Calculated properties

IrMn in Pm-3m (on the lattice of IrAl) was studied in DFT (PBEsol), where its magnetic moment equals 1.95 μ_B/atom.
Within DFT (PBE), bcc Fe in Im-3m (-2% biaxial strain in the (001) plane) is found to have a magnetic moment of 2.16 μ_B/atom. Experiment gives unstrained Fe (Im-3m) a saturation moment per atom of 2.22 μB (magnetization).
Within DFT (PBEsol), L10 CoPt is found to have a magnetic moment of 1.08 μ_B/atom. When it is measured, the net moment is 1.2 μB/atom.
Within r2SCAN+rVV10, Li2MnCl4 in Cmmm, no. 65 is found to have a magnetic moment of 0.71 μ_B/atom.
Within PBE+U, Gd2CoAl3 in P63/mmc is found to have a magnetic moment of 2.47 μ_B/atom.
Within DFT (PBEsol), Fe2Co3Ag3 in P4mm, no. 99 (+0.75% uniaxial strain parallel to [001]) is found to have a magnetic moment of 1.28 μ_B/atom.
Within DFT (PBEsol), RhCo in R-3m, no. 166 (remark: not the ground state) is found to have a magnetic moment of 0.90 μ_B/atom.
Within DFT (PBE), MnZnO2 in Cm, no. 8 is found to have a magnetic moment of 0.00 μ_B/atom.
MnFe2Pt4Ni5 in P4mm (+3% uniaxial strain along [001]) was studied in DFT (PBEsol), where its magnetic moment equals 1.17 μ_B/atom.
Within PBE+U, ordered Ba0.5Sr0.5Mn2O4 in Immm, no. 71 is found to have a magnetic moment of 0.00 μ_B/atom.
Heusler MnPd2Sb was studied in DFT (PBE), where its magnetic moment equals 1.08 μ_B/atom. When it is measured, the saturation moment per atom is 1.1 μB (L2_1 Heusler).
Ba2YNi3O7 in Pmmm, no. 47 was studied in r2SCAN meta-GGA, where its magnetic moment equals 0.38 μ_B/atom.
cubic perovskite SrCoO3 was studied in DFT (PBEsol), where its magnetic moment equals 0.52 μ_B/atom. Experimentally, it has a net moment of 0.5 μB/atom (on a bulk sample).
Within rSCAN, Mn2NiAg in P4/mmm is found to have a magnetic moment of 2.25 μ_B/atom.
Within r2SCAN meta-GGA, Cu8CrO6 in P63cm, no. 185 is found to have a magnetic moment of 0.13 μ_B/atom.
FeNiB2 in Amm2, no. 38 (uniaxially strained by +2.4% along [010], zero transverse strain) was studied in DFT (PBE), where its magnetic moment equals 0.29 μ_B/atom.
CoTa2 in Fm-3m, no. 225 was studied in DFT (PBEsol), where its magnetic moment equals 0.26 μ_B/atom.
SrPb2V6O18 in R3m was studied in r2SCAN meta-GGA, where its magnetic moment equals 0.00 μ_B/atom.
Within DFT (PBE), CoPt2Ni in Pmmm, no. 47 is found to have a magnetic moment of 0.83 μ_B/atom.
FeCl2 in P42/mnm, no. 136 ((001) in-plane biaxial strain of -2.4%) was studied in LAK (remark: not the ground state), where its magnetic moment equals 1.33 μ_B/atom. When unstrained FeCl2 (R-3m) is measured, the saturation moment per atom is 1.467 μB (single crystal, in a saturating field, 4.2 K, saturation magnetisation above the metamagnetic transition).
Fe5Co3Pd2 in P4/mmm, no. 123 was studied in WC, where its magnetic moment equals 1.94 μ_B/atom.
Within WC, NiAs-type CrTe in P63/mmc is found to have a magnetic moment of 1.67 μ_B/atom. As measured, it has a saturation moment per atom of 1.23 μB (B8_1 (NiAs type), given as 2S).
Within WC, CaRuO2Te in P4/mmm, no. 123 (remark: doubtful) is found to have a magnetic moment of 0.00 μ_B/atom.
MnCoSn2 in Fm-3m, no. 225 ((111) in-plane biaxial strain of -0.8%) was studied in DFT (PBEsol) (remark: not the ground state), where its magnetic moment equals 0.76 μ_B/atom.